{"compound": "GeTe2O8", "space_group": "C2/m", "system": "temperature: 300", "method": "r2SCAN+rVV10", "highest principal lattice thermal conductivity (LTC) at 300 K from an r2SCAN phonon BTE calculation [W/m-K]": 22.06, "isotope-pure κph at T = 300 K, averaged over directions (BTE, r2SCAN) [W/m-K]": 13.23, "Γ_4ph/Γ_total of heat-carrying phonons at 300 K (r2SCAN, BTE) [%]": 5.0, "κ-weighted median phonon MFP (r2SCAN, BTE, 300 K) [nm]": 54.9, "lattice thermal conductivity along the a axis at 300 K from the Boltzmann transport equation with r2SCAN [W/m-K]": 14.56, "b-axis lattice thermal conductivity at 300 K from the Boltzmann transport equation with r2SCAN [W/m-K]": 22.06}
{"compound": "BeSeO4", "space_group": "I-4", "method": "r2SCAN+rVV10", "volume per atom [Å^3/atom]": 12.4}
{"compound": "Ga2S3", "space_group": "Imm2", "method": "evGW0", "calculated band gap [eV]": 3.22, "experimental value": "Ga2S3 (monoclinic, Cc): band gap = 3.05 eV (single crystal, 300 K, thermoreflectance)"}
{"compound": "Zn3BeSe4", "space_group": "P-43m", "method": "r2SCAN", "calculated band gap [eV]": 2.48}
{"compound": "LiGaAl2O5", "space_group": "Ima2", "method": "r2SCAN", "max. k_t² [%]": 8.5, "d33,max [pC/N]": 8.0, "maximum longitudinal piezoelectric constant e33 [C/m²]": 1.19, "max. clamped-film piezoelectric constant e31,f [C/m²]": 0.80, "highest longitudinal piezoelectric g constant [mV m/N]": 89.4, "piezoelectric d coefficient for hydrostatic loading [pC/N]": 6.2}
{"compound": "Tl2Pb2O3", "space_group": "P21/c", "method": "r2SCAN", "density [g/cc]": 9.34, "decomposition energy (negative if stable) [meV atom⁻¹]": 76, "cohesive energy (E_coh) [eV/atom]": 3.54}
{"compound": "ScMgAu2", "space_group": "Fm-3m", "method": "r2SCAN", "net spin moment [μ_B/atom]": 0.00}
{"compound": "LaGaN2", "space_group": "I-42d", "method": "r2SCAN with the gap of HSE06, with independent particles", "thin-film extinction coefficient (k) at λ = 193 nm": 1.93, "refractive index n of the film at 193 nm": 2.39}
{"compound": "zincblende BePo", "system": "temperature: 600, bands: hse06, carriers: electrons, doping: 19", "method": "AMSET without the carriers' screening of phonons (r2SCAN's bands fitted to HSE06's, with spin-orbit coupling)", "electron mobility at 600 K (AMSET) [cm²/(V s)]": 140, "AMSET electron mobility along the second-best axis at 600 K [cm²/(V s)]": 140, "Fröhlich scattering fraction for electrons in the impurity-free crystal at 600 K [%]": 74, "Fröhlich scattering rate for electrons in the pristine material at 600 K [per ps]": 24.8, "μn from AMSET at 600 K and 10¹⁹ electrons/cm³ [cm²/(V s)]": 81, "electrical conductivity σ calculated with AMSET for 10¹⁹ cm⁻³ electron doping at 600 K [S/cm]": 129}
{"compound": "Hf2NbAl", "space_group": "Cmcm", "system": "(110) face", "method": "r2SCAN", "specific surface energy [J m-2]": 1.97}
{"compound": "Ca2Rh3In", "space_group": "R-3m", "system": "(10-11) face", "method": "r2SCAN", "work function [eV]": 2.64}
{"compound": "SnGeO4", "space_group": "Cmmm", "system": "temperature: 300", "method": "Boltzmann equation in the hybrid HSE06", "direction-averaged lattice thermal conductivity κ_lat at 300 K from the HSE06 phonon BTE [W/m-K]": 33.90, "smallest eigenvalue of the HSE06 κl tensor at 300 K [W/m-K]": 26.1, "ratio of maximum to minimum directional lattice thermal conductivity at 300 K from the Boltzmann transport equation with HSE06": 1.55, "mean relative phonon linewidth at 300 K (BTE, HSE06) [%]": 1.04, "off-diagonal share of the lattice thermal conductivity at 300 K in an HSE06 BTE calculation [%]": 0.78}
{"compound": "Sr4TiNb2WO12", "space_group": "I4/mmm", "method": "r2SCAN", "maximum on-site magnetic moment [μ_B]": 0.51, "saturation magnetic polarisation Js [T]": 0.00, "magnitude of the spin polarization at the Fermi level [%]": 0.00, "E(lowest non-FM order) − E(FM) [meV per magnetic atom]": -7}
{"compound": "chalcopyrite BeSnAs2", "space_group": "I-42d", "method": "HSE06", "calculated direct gap Eg^dir [eV]": 1.53, "density [g/cc]": 5.22, "decomposition energy (negative if stable) [meV atom⁻¹]": -63}
{"compound": "HgTe3", "space_group": "C2", "method": "HSE06", "calculated direct gap Eg^dir [eV]": 0.99}
{"compound": "Heusler Fe2VAl", "system": "temperature: 300", "method": "Boltzmann equation in the hybrid HSE06", "directionally averaged HSE06 κL at 300 K [W/m-K]": 104.8, "phonon thermal conductivity κph in the direction where it is lowest, from the Boltzmann equation with HSE06 at 300 K [W/m-K]": 104.75, "ratio of maximum to minimum directional lattice thermal conductivity at 300 K from the Boltzmann transport equation with HSE06": 1.00, "mean relative phonon linewidth at 300 K (BTE, HSE06) [%]": 0.10, "off-diagonal share of the lattice thermal conductivity at 300 K in an HSE06 BTE calculation [%]": 0.00, "experimental value": "thermal conductivity = 26 W/(m K) (polycrystal, 300 K, less the electrons' part, laser flash and 3-omega)"}
{"compound": "YB12", "space_group": "Fm-3m", "system": "(111) face", "method": "r2SCAN", "specific surface energy [J m-2]": 3.05}
{"compound": "Na7ScSe2", "space_group": "R-3m", "method": "r2SCAN", "net spin moment [μ_B/atom]": 0.00}
{"compound": "Sc3In3Te4I4", "space_group": "R3m", "system": "(0001) face", "method": "r2SCAN+rVV10", "remark": "may be polar", "specific surface energy [J m-2]": 0.25}
{"compound": "VO", "space_group": "Pmmn", "system": "temperature: 300, mass of: V, mass: 24.3", "method": "Boltzmann equation in r2SCAN+U, with V's mass set to 24.3", "mean relative phonon linewidth at 300 K (BTE, r2SCAN+U, one element's mass changed) [%]": 0.34, "relative coherence contribution to the lattice thermal conductivity at 300 K (BTE, r2SCAN+U, mass of one element modified) [%]": 0.16, "four-phonon scattering fraction for heat-carrying phonons at 300 K (BTE, r2SCAN+U, one element's mass changed) [%]": 10.5, "phonon mean free path at 50% cumulative lattice thermal conductivity at 300 K (BTE, r2SCAN+U, one element's mass changed) [nm]": 49.4}
{"compound": "BaMgZn4", "space_group": "P6/mmm", "system": "(10-13) face", "method": "r2SCAN", "specific surface energy [J m-2]": 0.84}
{"compound": "PbBiTe4", "space_group": "R-3m", "method": "r2SCANh", "calculated direct gap Eg^dir [eV]": 0.82, "density [g/cc]": 7.17, "decomposition energy (negative if stable) [meV atom⁻¹]": 44}
{"compound": "CdMnAlF7", "space_group": "P21/m", "system": "temperature: 300", "method": "Boltzmann equation in r2SCAN+U", "remark": "without scattering by spins", "average lattice thermal conductivity at 300 K from the Boltzmann transport equation with r2SCAN+U [W/m-K]": 2.15, "r2SCAN+U phonon thermal conductivity at 300 K in the direction of poorest heat conduction [W/m-K]": 1.55, "lattice thermal conductivity anisotropy κ_max/κ_min at 300 K (r2SCAN+U)": 1.8}
{"compound": "CuBe4", "space_group": "P21/m", "method": "r2SCAN", "density [g/cc]": 3.83, "decomposition energy (negative if stable) [meV atom⁻¹]": 42, "cohesive energy (E_coh) [eV/atom]": 3.87, "electronic density of states at the Fermi level N(EF) [per eV per atom]": 0.19}